formula & space group & functional & result & expt. \\
\hline
scandium aluminate (ScAlO$_3$) & P6$_3$/mmc & r²SCAN & average volume per atom 10.3 Å3/atom & ScAlO3 (Pnma): volume = 9.30 Å³/atom (diffraction) \\
Na2CoO3 & Cmc2_1 & HSE & calculated band gap 3.01 eV & - \\
Na2LuBiS4 & I-4m2 & HSE & calculated band gap 1.50 eV & - \\
Ti$_3$PbO$_7$ & P2$_1$/m & DD-r2SCANH with spin-orbit coupling & calculated band gap 3.66 eV & - \\
Re$_2$Ti$_2$SrBa$_3$O$_{12}$ & P6$_3$/mmc & r²SCAN & ΔE$_f$ -2.87 eV atom⁻¹ & - \\
3R-Ga$_2$Fe$_2$S$_5$ & - & r2SCAN+rVV10 & average volume per atom 19.0 Å3/atom & - \\
hexagonal Bi2Ge2Te5 & P-3m1 & r2SCAN+D4 & theoretical density 7.08 g cm⁻³ & density = 7.17 g/cm³ (trigonal, 293 K, calculated from lattice parameters) \\
Co$_2$MnB & Pna2$_1$ & r²SCAN & theoretical density 7.73 g cm⁻³; cohesive energy 4.87 eV atom⁻¹; density of states at the Fermi energy 0.394 per eV per atom & - \\
Hg2FeWO6 & C2/m & r2SCAN+U & ΔE$_f$ -1.37 eV atom⁻¹ & - \\
TaBS & P63/mmc & r2SCAN+rVV10 & theoretical density 8.89 g cm⁻³; formation energy ΔE$_{cp}$ relative to the most competing phases -52 meV per atom; cohesive energy 6.96 eV atom⁻¹; density of states at the Fermi energy 0.05 per eV per atom & - \\
Ni$_2$Sr$_2$Li$_2$N$_3$ & I4/mmm & r²SCAN & ΔE$_f$ -0.57 eV atom⁻¹ & - \\
Dy2PdPt3In2 & R3m & GGA-PBE & ΔE$_f$ -0.90 eV atom⁻¹ & - \\